DFT results

Crystal & Symmetry & System & observed & Functional & Remark & Result \\
\hline
ordered ReSe₁.₅Te₀.₅ & #164 & - & - & optB86b-vdW & - & ΔEf 0.00 eV/atom \\
cobalt platinum nickel silicide (CoPtNi₆Si₄) & #6 & - & - & MACE-MPA-0 (machine-learned potential) & - & shear modulus (VRH average) 62.96 GPa; polycrystalline Young's modulus (Hill) 169.7 GPa \\
W-Mo compound WMo₂ & #69 & - & - & PBE & - & DOS near EF (about ±0.2 eV) 0.571 states/eV per atom; average Fermi velocity 7.345 10⁵ m/s \\
SnSSe & #9 & uniaxial strain ∥ [010]: -1.6% & - & PBEsol & - & electron band mass 0.21 mₑ \\
B-phase vanadium dioxide & - & +0.8% (001) biaxial strain & unstrained VO2 (C2/m): volume 11.42 Å³/atom (diffraction) & PET-OMat-S (machine-learned potential) & - & volume per atom 12.1 A^3/atom \\
Si₅CGe₄ & #160 & uniaxial strain ∥ [11̄00]: +3% & - & rev-vdW-DF2 & - & DOS near EF (about ±0.2 eV) 0.049 states/eV per atom \\
rhombohedral BaTiO3 & R3m & - & - & RPBE & doubtful: it includes the strain energy of another functional's geometry & energy relative to the Amm2 phase -0.88 meV/atom \\
BaSrHf2O6 & P4/mmm & - & - & WC & doubtful: it includes the strain energy of another functional's geometry & ΔEf -3.58 eV/atom \\
calcium gold arsenide (Ca₂AuAs) & #225 & -3% (110) biaxial strain & - & PBE & - & strain energy per atom 15.21 meV/atom; mean in-plane normal stress in the tension-positive convention -3.587 GPa \\
magnesium zinc sulfide (Mg₆ZnS₇) & #166 & -1.5% (0001) biaxial strain & - & PBE & - & ε⊥ (normal to the (0001) plane) 0.811 % \\
tetragonal sodium borohydride & #137 & initial structure: P4̄21c & - & PBEsol & - & static relative permittivity 6.6 \\
lithium strontium magnesium oxide (Li₂Sr₂Mg₂O₅) & #164 & - & - & PBE & - & ΔEf -2.35 eV/atom \\
Al₆N₅P & #8 & - & - & r²SCAN+D3(BJ) & - & electron band mass 0.30 mₑ \\
ordered Si₀.₅Ge₀.₅ & #156 & ε_biax = +3% in the (0001) plane, all other strains zero & - & PBEsol & - & mean nearest-neighbour (NN) spacing 2.422 Å; minimum first-shell coordination distance d_min of Si 2.366 Å; distance from Si to its farthest first-shell neighbor 2.459 Å \\
Sc-Co-Ni-Al compound Sc₆Co₆NiAl₁₆ & #225 & - & - & PBE & - & net spin moment 0.00 μB per atom \\
FeCoNi & Amm2 & +3% biaxial strain in the (001) plane, other dimensions held & - & EAM (force field) & - & strain energy per atom 19.75 meV/atom; mean in-plane normal stress in the tension-positive convention 8.757 GPa \\
Fe-Co compound FeCo₂ & #160 & +1.5% (101̄0) biaxial strain & - & vdW-DF2 & - & DOS near EF (about ±0.2 eV) 1.011 states/eV per atom; spin polarisation in the vicinity of the Fermi level -47.17 %; max. atomic spin moment ms 2.721 μB \\
tantalum niobium vanadium nitride (TaNb₃VN₅) & #160 & - & - & r2SCAN & - & volume per atom 10.3 A^3/atom \\
ordered PbS₀.₅Se₀.₅ & #166 & - & - & PBE & - & volume per atom 28.5 A^3/atom \\
TaMoTe4 & P-6m2 & - & - & LDA & - & volume per atom 24.9 A^3/atom \\
LaCo₃B₄O₁₂ & #155 & ε_biax = +3% in the (0001) plane, all other strains zero & - & HSE06 & - & calculated minimum direct energy gap 3.508 eV \\
hafnium tin oxide (HfSn₃O₈) & #21 & - & - & PBEsol & - & lowest zone-center optical phonon frequency (negative if imaginary) 99.42 cm-1; mean clamped-ion dielectric constant 4.074; long-wavelength refractive index n∞ averaged over polarisation directions 2.018 \\
hexagonal lanthanum chloride & - & at 8 GPa & LaCl3 (P63/m) at ambient pressure: band gap 7.0 eV & PBE0@PBE & - & calculated band-gap energy 7.35 eV \\
zirconium vanadium carbide (Zr₂VC) & #194 & cell parameters taken from Zr₂AlC & - & PBEsol & - & net spin moment 0.32 μB per atom \\